C4H14Cl2NO8Sm (P21): theory against experiment

### Volume
| source | value | notes |
|---|---|---|
| r²SCAN+rVV10 | 10.12 Å³/atom | calculated |
| expt. | 10.70 Å³/atom | 293 K, diffraction |